Simulation summary

[PET-OMat-S (machine-learned potential)] Mo1 Si4 Ti2 W1 (Pmm2), Sc dopant on a Ti site (Sc_Ti) (next to 4 Mo, 6 Si and 2 Ti), 1-in-8 replacement: substitution energy = 0.43 eV
[PBEsol] Li1 Ni1 O2 (C2/m): formation energy = -1.36 eV per atom; vs measured: Li1 Ni1 O2 (R-3m): formation enthalpy = -593.2 kJ/mol (powder, 298 K, high-temperature oxide melt drop solution calorimetry)
[PBEsol] Pt2ZnAg (P4/mmm), neutral Pt vacancy, 32-atom cell, from the pure elements: formation energy = 1.36 eV
[BLYP] Pd1 Se1(112̄0) surface (P6₃/mmc), thickness t = 3.8 Å: theoretical band gap = 0.00 eV; vs measured: Pd1 Se1 (B34, P42/m): band gap = 0.2 eV (polycrystal, thermal gap, n-type)
[PW91] Si4 Ta1 W1 (C2/m): theoretical band gap = 0.00 eV
[r²SCAN+D3(BJ)] Na4 S1 Sb4 Se7 (R3m): electron effective mass = 0.20 electron masses
[PBE] MgCd2Se3 (P3m1), Cl substituting for Se (site 2 of 6), 1 in 18: lattice constant a = 4.365 Å, lattice constant c = 21.25 Å, mean distance from the doped site to its 4 nearest neighbours = 2.851 Å, change in volume per atom = 1.291 %
[PBEsol] D019 Ti3In (P63/mmc), (0001) surface, 7.1 Å film: work function = 4.26 eV
[PBE0@PBE] Ga1 In1 S3(112̄0) surface (R3c), thickness t = 9.5 Å: electron affinity = 4.87 eV
[PBEsol+D3(BJ)] Cu2 Sb2 Sr1 (P4/nmm): density of states within about 0.2 eV of the Fermi level = 0.325 states/eV per atom
[PBEsol] InAlN2 (P3m1), (11-20) surface, 9.9 Å film: electron affinity = 4.31 eV
[PBEsol] N8 Ta1 W7 (Pm), neutral missing N atom (v_N) (site 8 of 8), 32-atom simulation cell, with respect to the elemental phases: formation energy = 0.74 eV